{"compound": "PbMgLi2Se4", "space_group": "No. 82", "method": "GGA-PBEsol", "remark": "doubtful", "mean electronic relative permittivity": 7.140, "long-wavelength refractive index (mean over directions)": 2.672}
{"compound": "YMg5", "space_group": "No. 65", "method": "LDA", "volume [Å³/atom]": 23}
{"compound": "Cr2V4N3", "space_group": "No. 5", "method": "r²SCAN", "formation energy [eV/atom]": -0.8}
{"compound": "ordered Cs1.5Rb0.5PdTe1.5Se0.5", "space_group": "No. 1", "method": "vdW-DF3-opt2", "formation energy [eV/atom]": -0.8}
{"compound": "ordered CdGeP1.5Sb0.5", "space_group": "No. 5", "method": "PET-OMat-S (machine-learned potential)", "volume [Å³/atom]": 25}
{"compound": "BaLi4As2", "space_group": "No. 166", "method": "SevenNet-0+D3(BJ) (machine-learned potential)", "lowest optical phonon at the zone centre (negative if imaginary) [cm⁻¹]": 74.78}
{"compound": "alpha-Al4SiC4", "system": "uniaxially strained by +2.25% along [11-20]", "method": "r²SCAN+D3(BJ)-ATM", "static dielectric constant": 15}
{"compound": "inverse Heusler GaFeMn2", "space_group": "No. 216", "system": "-1% isotropic strain within the (001) plane", "method": "HSE", "remark": "doubtful", "energy relative to the unstrained cell [meV/atom]": 0.944, "mean in-plane stress, positive in tension [GPa]": -0.646}
{"compound": "RhPdAs", "space_group": "F-43m", "method": "HSE", "remark": "doubtful: it includes the strain energy of another functional's geometry", "formation energy [eV/atom]": -0.6}
{"compound": "ordered Mg0.75Zn0.25O", "space_group": "No. 215", "method": "rigid-ion Morse (force field)", "energy of mixing from ZnO and MgO in the F-43m structure [meV/atom]": -0.170}
{"compound": "LaFeCo2", "space_group": "C2/m", "method": "SevenNet-0 (machine-learned potential)", "volume [Å³/atom]": 18}
{"compound": "NaScGeBr3Cl3", "space_group": "P1", "method": "GGA-PBEsol", "remark": "doubtful", "mean electron effective mass [m_e]": 4.64}
{"compound": "Ir10CoNi", "space_group": "I4/mmm", "method": "PET-OMat-S (machine-learned potential)", "shear modulus (Hill average) [GPa]": 186.2, "Young's modulus (Hill average) [GPa]": 463.3, "highest zone-centre vibration of the computed cell [cm⁻¹]": 242.3, "energy of mixing from Ir5Ni and Ir5Co in the P4/mmm structure [meV/atom]": 2.940, "Poisson's ratio (Hill average)": 0.244, "longitudinal speed of sound in a polycrystal [km/s]": 5.213}
{"compound": "MgZr3Pt2AgAl2", "space_group": "Amm2", "method": "HSEsol", "volume [Å³/atom]": 18}
{"compound": "ordered In0.5Al0.5P0.25Sb0.25As0.5", "space_group": "No. 6", "method": "r²SCAN", "volume [Å³/atom]": 26}
{"compound": "AlWTaTi", "space_group": "No. 216", "method": "PET-MAD-S 1.6 (machine-learned potential)", "lowest optical phonon at the zone centre (negative if imaginary) [cm⁻¹]": 138.6}
{"compound": "In3Pd2CuY3", "space_group": "No. 174", "method": "PET-MAD-S 1.6 (machine-learned potential)", "formation energy [eV/atom]": -0.8}
{"compound": "BiCa4Te2Br", "space_group": "No. 139", "method": "HSEsol", "mean electron effective mass [m_e]": 0.34}
{"compound": "RhV", "space_group": "No. 10", "system": "-1% isotropic strain within the (001) plane", "method": "r²SCAN+SOC", "volume [Å³/atom]": 13, "experiment": "unstrained RhV (P4/mmm): volume 13.58 Å³/atom (diffraction)"}
{"compound": "ordered Cd0.25Hg0.25Zn0.5Te", "space_group": "No. 8", "method": "Stillinger-Weber (force field)", "volume [Å³/atom]": 31}
{"compound": "ScZrZn", "space_group": "P4/nmm", "system": "on the lattice of ScZrAl", "method": "GGA-PBEsol", "density of states within about 0.2 eV of the Fermi level [states/eV per atom]": 1.202, "Drude plasma energy (mean over directions) [eV]": 3.500, "Drude plasma energy (in the basal plane) [eV]": 3.841, "Drude plasma energy (along c) [eV]": 2.692, "resistivity times mean free path, ρλ (mean over directions) [10⁻¹⁶ Ω m²]": 12.73, "resistivity times mean free path, ρλ (in the basal plane) [10⁻¹⁶ Ω m²]": 10.49}
{"compound": "famatinite In0.25Ga0.75As", "system": "pressure: 1.5 GPa", "method": "HSE", "lattice constant a [Å]": 5.750, "lattice constant c [Å]": 11.48, "density [g/cm³]": 5.456, "mean distance to the nearest neighbour [Å]": 2.466, "shortest distance from As to its first shell of neighbours [Å]": 2.441, "longest distance from As to its first shell of neighbours [Å]": 2.601}
{"compound": "Mg3BeSe4", "space_group": "P-43m", "method": "GGA-PBEsol", "hole mass (harmonic mean over directions) [m_e]": 0.514, "shear modulus (Hill average) [GPa]": 20.12, "Young's modulus (Hill average) [GPa]": 53.75, "highest zone-centre vibration of the computed cell [cm⁻¹]": 442.3, "energy of mixing from MgSe and BeSe in the F-43m structure [meV/atom]": 42.69, "Poisson's ratio (Hill average)": 0.336}
{"compound": "HgMn3S3Te", "space_group": "No. 25", "system": "fixed Mg3HgS3Te cell", "method": "GGA-PBEsol", "remark": "without LO-TO splitting", "highest zone-center phonon frequency [cm-1]": 262}